Calculated properties

Task: estimate the r²SCAN0 result for Ba2BiFeS5 (space group Pnma).
Answer: calculated band gap E_g 3.32 eV
As measured, Ba2BiFeS5 (Pnma) has a band gap of 1.28 eV (orthorhombic Pnma, powder, UV-vis-NIR absorption).

Task: estimate the LAK result for forsterite (Mg2SiO4) (space group Pnma, No. 62).
Answer: calculated band gap E_g 5.84 eV
Experimentally, Mg2SiO4 (Pnma) has a band gap of 8.4 eV (forsterite, single crystal).

Q: What does PBE0 give for pyrite-type OsS2 (space group Pa-3)?
A: The calculated band gap E_g is 1.78 eV.
Experiment gives it an optical gap of 2.0 eV (300 K, direct).

Q: What does GLLB-SC give for Sr2SnS3F2 (space group Pnma, No. 62) (at the r²SCAN equilibrium geometry)?
A: The calculated band gap E_g is 3.91 eV.
Experiment gives Sr2SnS3F2 (orthorhombic) a band gap of 3.06 eV.

Task: estimate the vdW-DF3-opt2 result for zincochromite (ZnCr2O4).
Answer: calculated band gap E_g 1.58 eV

Task: estimate the HSEsol result for FeBr2 (space group P-3m1).
Answer: calculated band gap E_g 3.27 eV

Q: What does r²SCANh give for beta-Cs2SO4?
A: The calculated band gap E_g is 6.92 eV.

Task: estimate the B3LYP result for CeRhAs (space group Pnma, No. 62).
Answer: calculated band gap E_g 0.00 eV